formula; symmetry; case; method; computed electronic band gap [eV]; measured
GeSb₂SeTe₃; -; atomically thin sheet; HSE06; 0.96; -
Rb₃Ca₂Cl₇; I4/mmm; -; LDA; 4.61; -
alpha-silicon nitride; P31c; -; LDA; 4.60; optical gap = 5.6 eV (powder, diffuse reflectance edge)
Cd₂Zn₂S₃Se; P3m1; -1.5% (0001) biaxial strain; PBE0@PBE; 2.90; -
MgZnO₂; C2/m; +3% strain applied along the [010] axis; PBEsol; 1.82; Mg0.5Zn0.5O (alloy): band gap = 4.5 eV (film, metastable solid solution)
Rb₂Sn₂O₅; P4/mmm; -2.4% strain applied along the [100] axis; LAK; 0.00; -
Pt₃Pd₅Si₈; Cm; -; r2SCAN; 0.00; -
SnGeTe₂; R3̄m; -; HSE06; 0.33; -
CaZrCSe; P3m1; -; HSE06@PBE; 2.05; -
GeSiO4; Cmmm; -; rSCAN; 3.36; -
GeSi4C5; P3m1; -; PBEsol; 1.56; -
GeSnSTe; P4/mmm; pressurized to 4 GPa; vdW-DF-C09; 0.00; -